Computed values

Crystal  Space group  Case  measured  Method  Remark  Highest optical phonon frequency at Γ [cm-1]
AuAlSe2  P4_2/m, No. 84  -  -  PET-MAD-S 1.6 (machine-learned potential)  without LO-TO splitting  422
indium monosulfide (InS)  Pnnm, No. 58  -0.5% biaxial strain in the (100) plane  unstrained InS (Pnnm): highest zone-centre phonon = 317.6 cm⁻¹ (single crystal, 300 K, Raman scattering)  PBEsol  without LO-TO splitting  320